Calculated properties

When Ba2BrH3 [No. 164] (+4.5% shear strain between [11-20] and [1-100]) is calculated with r²SCAN+D4 (remark: without LO-TO splitting), the top zone-centre optical mode is 929 cm⁻¹.
When Fr4Na4SeTe3 [No. 107] (+3% uniaxial strain along [110], other dimensions held) is calculated with PET-MAD-S 1.6 (machine-learned potential) (remark: without LO-TO splitting), the top zone-centre optical mode is 181 cm⁻¹.
We ran PET-OMat-S+D3(BJ) (machine-learned potential) on AuS2Cl [C2221] (on the lattice of AuS2Br) (remark: without LO-TO splitting) and found that its top zone-centre optical mode is 640 cm⁻¹.
We ran SOGGA on NiY2Zn [No. 225] (remark: without LO-TO splitting) and found that its top zone-centre optical mode is 174 cm⁻¹.
We ran PET-MAD-S 1.6 (machine-learned potential) on Sc2Zn2Zr3 [No. 160] (remark: without LO-TO splitting) and found that its top zone-centre optical mode is 222 cm⁻¹.
We ran hybrid DFT (HSE06) on Sr2NiCuSb2 [P-6m2] (+2.4% biaxial strain in the (0001) plane, other dimensions held) (remark: without LO-TO splitting) and found that its top zone-centre optical mode is 173 cm⁻¹.
We ran EAM (force field) on MgPt5 [Cmmm] (remark: without LO-TO splitting) and found that its top zone-centre optical mode is 373 cm⁻¹.
We ran DFT-PBEsol on GaIn5P6 [No. 115] (remark: without LO-TO splitting) and found that its top zone-centre optical mode is 341 cm⁻¹.
We ran rVV10 on Cl4SSc4Se3 [No. 42] (-1% biaxial strain in the (001) plane) (remark: without LO-TO splitting) and found that its top zone-centre optical mode is 318 cm⁻¹.
When Al2N5Sc3 [No. 166] (+2% biaxial strain in the (0001) plane) is calculated with DFT (r2SCAN) (remark: without LO-TO splitting), the top zone-centre optical mode is 728 cm⁻¹.
We ran DFT (r2SCAN) on HfNY2 [No. 71] (remark: without LO-TO splitting) and found that its top zone-centre optical mode is 464 cm⁻¹.
We ran hybrid DFT (HSE06) on IMgO6Tl [No. 149] (at 8 GPa) (remark: without LO-TO splitting) and found that its top zone-centre optical mode is 784 cm⁻¹.
We ran DFT-PBEsol on Mg3Se4Zn [No. 215] (remark: without LO-TO splitting) and found that its top zone-centre optical mode is 305 cm⁻¹.
When MgRhZr2 [No. 99] is calculated with optB88-vdW (remark: without LO-TO splitting), the top zone-centre optical mode is 283 cm⁻¹.
We ran DFT (r2SCAN) on Ag2GePbSr [No. 44] (remark: without LO-TO splitting) and found that its top zone-centre optical mode is 200 cm⁻¹.
We ran HSE12 on hexagonal yttrium(III) oxide [No. 164] (remark: without LO-TO splitting) and found that its top zone-centre optical mode is 510 cm⁻¹. When Y2O3 (Ia-3) is measured, the highest zone-centre phonon is 592 cm⁻¹ (powder, Raman).
We ran DFT-PBEsol on NaCu2AsTe4 [I-42m] (remark: without LO-TO splitting) and found that its top zone-centre optical mode is 202 cm⁻¹.
When Ga2NSb [No. 26] (+2.4% uniaxial strain along [100], other dimensions held) is calculated with DFT-PBEsol (remark: without LO-TO splitting), the top zone-centre optical mode is 552 cm⁻¹.
When α-Bi2O5Se (+0.8% uniaxial strain along [001]) is calculated with MACE-MPA-0+D3(BJ) (machine-learned potential) (remark: without LO-TO splitting), the top zone-centre optical mode is 773 cm⁻¹.
We ran PET-MAD-S 1.6 (machine-learned potential) on Ag2BaBr8 [No. 97] (-1% uniaxial strain along [110]) (remark: doubtful: it relaxed to a cell whose proportions differ from the given one's by over 8%; without LO-TO splitting) and found that its top zone-centre optical mode is 247 cm⁻¹.
When BNTi2 [No. 63] (+2.25% shear strain between [100] and [010]) is calculated with PET-OMat-S (machine-learned potential) (remark: without LO-TO splitting), the top zone-centre optical mode is 819 cm⁻¹.
We ran PET-OMat-S (machine-learned potential) on Cd2MnS3 [No. 186] (+3% biaxial strain in the (11-20) plane) (remark: not the ground state; without LO-TO splitting) and found that its top zone-centre optical mode is 294 cm⁻¹.
When CGe9 [No. 160] is calculated with PET-OMAD-S (machine-learned potential) (remark: without LO-TO splitting), the top zone-centre optical mode is 609 cm⁻¹.
When Bi2GeS [I-42d] is calculated with DFT (r2SCAN) (remark: without LO-TO splitting), the top zone-centre optical mode is 196 cm⁻¹.
When Au3RbSe2 [No. 164] is calculated with DFT (r2SCAN) (remark: without LO-TO splitting), the top zone-centre optical mode is 242 cm⁻¹.
We ran MACE-MPA-0 (machine-learned potential) on Pd4Ti [No. 87] (on the lattice of CrPd4) (remark: without LO-TO splitting) and found that its top zone-centre optical mode is 195 cm⁻¹.
When Rb2S2Te [No. 36] is calculated with HISS (remark: without LO-TO splitting), the top zone-centre optical mode is 375 cm⁻¹.
When Ti4Pt [R-3m] is calculated with PET-MAD-S 1.6 (machine-learned potential) (remark: without LO-TO splitting), the top zone-centre optical mode is 262 cm⁻¹.
We ran HSE03 on NiSn [No. 59] (remark: without LO-TO splitting) and found that its top zone-centre optical mode is 227 cm⁻¹.
When Au2BiIn2Sb [No. 115] (+2% biaxial strain in the (001) plane) is calculated with hybrid DFT (HSE06) (remark: without LO-TO splitting), the top zone-centre optical mode is 128 cm⁻¹.
When Si3Ge4 [R-3m] is calculated with DFT (r2SCAN) (remark: without LO-TO splitting), the top zone-centre optical mode is 474 cm⁻¹.
We ran DFT (r2SCAN) on rhombohedral barium bismuth oxide [No. 148] (remark: doubtful: the cell's symmetry or starting geometry may have kept it from a lower structure; without LO-TO splitting) and found that its top zone-centre optical mode is 518 cm⁻¹. When BaBiO3 (breathing-distorted perovskite, C2/m) is measured, the highest zone-centre phonon is 565 cm⁻¹ (Raman scattering).